Computed values

* TaO [I-4m2]: BEEF-vdW volume per atom 13.0 Å³/atom [expt.: TaO (Fm-3m): volume = 10.50 Å³/atom (diffraction)]
* LaCoPbN [P4/nmm]: PBEsol+DMFT calculated band gap E$_g$ 0.00 eV
* orthorhombic Sc$_6$S$_2$OSe$_6$ [Imm2, orthorhombic], (001) biaxial strain, ε = -3.6%: DFT-HSE06 calculated band gap E$_g$ 3.27 eV
* monoclinic BaLaFeTaO$_6$ [Cm, monoclinic], at the lattice parameters of BaLaFeBiO$_6$: DFT-PBEsol near-Fermi-level density of states (DOS, window half-width ≈ 0.2 eV) 0.503 states/eV per atom, spin polarization ratio near the Fermi energy -100 %, highest spin moment of any atom 3.580 μ_B
* triclinic C$_6$F$_8$O$_4$ [P$\bar{1}$, triclinic], at p = 6 GPa: TPSSh calculated band gap E$_g$ 3.92 eV
* 2H delafossite silver aluminum oxide, strained +3.6% in shear between [11$\bar{2}$0] and [1$\bar{1}$00]: rMGGAC (remark: doubtful) harmonic mean of the directional hole effective masses 2.294 m_e
* orthorhombic Sr$_2$Cu$_2$O$_5$ [Pbam, orthorhombic], uniaxially strained by -2.4% along [100]: HSEsol strain energy 3.237 meV atom⁻¹, stress along the uniaxial loading direction (positive for tension) -3.684 GPa
* orthorhombic V$_2$NiAl$_2$B$_2$ [Cmmm, orthorhombic], (001) biaxial strain, ε = -2%: PBEsol+DMFT maximum long-time d-shell magnetic moment in the paramagnetic phase 0.268 μ_B, max. d-shell μ$_{inst}$ 1.819 μ_B, quasiparticle mass enhancement 1.255
* tetragonal tellurium(IV) bromide [I4$_1$/amd, tetragonal]: r2SCAN+D3(BJ) conduction-band effective mass 1.09 m_e
* Ta2NbW2V4 [C2/m]: rVV10 near-Fermi-level density of states (DOS, window half-width ≈ 0.2 eV) 1.298 states/eV per atom
* monoclinic Li$_4$Sc$_3$InTe$_8$ [C2/m, monoclinic]: DFT-HSE06 heat of formation -1.17 eV per atom
* rhombohedral PbHg$_2$ZnTe$_4$ [R3m, rhombohedral]: MACE-MPA-0 (machine-learned potential) heat of formation -0.26 eV per atom
* triclinic Ca$_2$CrP$_3$ [P$\bar{1}$, triclinic], (001) biaxial strain, ε = -2%: DFT-HSE06 near-Fermi-level density of states (DOS, window half-width ≈ 0.4 eV) 0.183 states/eV per atom, strain energy 4.688 meV atom⁻¹, direction-averaged in-plane stress σ$_{ip}$ (positive for tension) -1.867 GPa
* tetragonal Co$_4$PtAl$_5$ [P4/mmm, tetragonal]: optB88-vdW (remark: doubtful: it includes the strain energy of another functional's geometry) heat of formation -0.65 eV per atom
* trigonal yttrium titanium tantalum oxide [P$\bar{3}$1c, trigonal]: DFT-r2SCAN isotropic shear modulus μ (Hill approximation) 79.20 GPa, Hill-averaged Young's modulus 205.4 GPa, C11 330.9 GPa, C12 151.6 GPa, C13 109.2 GPa
* orthorhombic chromium diboride [Cmmm, orthorhombic], 90-degree spiral spin configuration: DFT-PBEsol highest spin moment of any atom 1.118 μ_B, E − E(FM start) -29.40 meV per Cr atom, near-Fermi-level density of states (DOS, window half-width ≈ 0.4 eV) 0.597 states/eV per atom [expt.: CrB2 (hexagonal C32 (AlB2-type), P6/mmm): ordered moment = 0.5 μB (single crystal, for Cr, neutron scattering)]
* In4Ga2P5As [P3m1]: DFT-r2SCAN volume per atom 24.3 Å³/atom
* trigonal dimagnesium silicate [P$\bar{3}$m1, trigonal], -2.25% strain along [1$\bar{1}$00], no Poisson relaxation: DFT-r2SCAN average nearest-neighbor distance ⟨d$_{NN}$⟩ 1.757 angstrom, shortest center-to-vertex distance in the O coordination polyhedron 1.613 angstrom, maximum first-shell O–neighbour separation r$_{max}$ 1.653 angstrom
* trigonal silver gallium diselenide [P3m1, trigonal], at the lattice parameters of AgGaS$_2$: DFT-r2SCAN average nearest-neighbor distance ⟨d$_{NN}$⟩ 2.451 angstrom, average distance from the Se site to its first coordination shell 2.526 angstrom
* trigonal VSn$_3$S$_2$Se$_6$ [P3m1, trigonal]: r2SCAN+rVV10 ρ 5.402 g/cm^3, average nearest-neighbor distance ⟨d$_{NN}$⟩ 2.622 angstrom, unit cell dimension a 3.730 angstrom, lattice constant c 24.11 angstrom, V-site bond length averaged over the 6 nearest neighbours 2.516 angstrom
* monoclinic PtIrGeSi [Pm, monoclinic], (010) biaxial strain, ε = -0.75%: DFT-PBEsol volume per atom 15.0 Å³/atom
* orthorhombic Mg$_4$SSe$_2$Te [Ama2, orthorhombic]: N12 K$_0$ 46 GPa
* monoclinic ordered Al$_{0.5}$Ga$_{0.5}$Te [Cm, monoclinic]: rVV10 (remark: doubtful) conduction-band effective mass 0.25 m_e
* orthorhombic Sc$_2$Ni$_2$Ge$_3$ [Cmcm, orthorhombic], (001) biaxial strain, ε = -1.5%: DFT-r2SCAN near-Fermi-level density of states (DOS, window half-width ≈ 0.4 eV) 0.434 states/eV per atom, strain energy 5.541 meV atom⁻¹, direction-averaged in-plane stress σ$_{ip}$ (positive for tension) -3.812 GPa
* C4H4GaI3N2 [P-1]: optPBE-vdW (remark: doubtful: it includes the strain energy of another functional's geometry) heat of formation -0.26 eV per atom
* K2NiF4-type dicalcium germanate, (001) biaxial strain, ε = -0.75%: DFT-PBEsol harmonic mean of the directional hole effective masses 1.222 m_e, strain energy 1.113 meV atom⁻¹, direction-averaged in-plane stress σ$_{ip}$ (positive for tension) -1.984 GPa
* orthorhombic Ru$_6$In$_5$P [Immm, orthorhombic]: DFT-PBEsol volume per atom 15.5 Å³/atom
* monoclinic H₂TeNF₅ [P2₁]: rev-vdW-DF2 calculated band gap E$_g$ 2.37 eV
* Fe2Pd3Ni3 [Pm], +0.75% biaxial strain in the (001) plane: AM05 magnetic moment 1.05 μB/atom
* monoclinic Zr$_4$HfTaMo$_2$C$_8$ [C2/m, monoclinic], (001) in-plane biaxial strain of +2%, no out-of-plane cell relaxation: BEEF-vdW near-Fermi-level density of states (DOS, window half-width ≈ 0.4 eV) 0.370 states/eV per atom
* monoclinic TlAsP$_2$Se$_6$ [P2$_1$, monoclinic], at the lattice parameters of TlAsP$_2$S$_6$: MN15 calculated band gap E$_g$ 2.76 eV
* hexagonal TlIrS$_2$ [P6$_3$/mmc, hexagonal]: WC near-Fermi-level density of states (DOS, window half-width ≈ 0.2 eV) 0.252 states/eV per atom